formula  space group  method  formation energy from the elements [eV per atom]  experimental value
tetragonal palladium(II) fluoride  -  r2SCAN  -1.41  formation enthalpy -495 kJ/mol (at 298 K, by solution calorimetry)
CsCo2F7  Pbam  r2SCAN  -2.36  -
SnLi8B  R-3m  PBE  -0.11  -
Os4BaP12 skutterudite  -  PBE  -0.54  -
PtPoO4  Cmmm  r2SCAN+rVV10  -0.81  -
IrTa3B6  Amm2  PBE  -0.58  -
TiSc2CuO6  P21/c  r2SCAN+U  -3.07  -
YBiOSe2  P-3m1  r2SCAN+rVV10  -1.91  -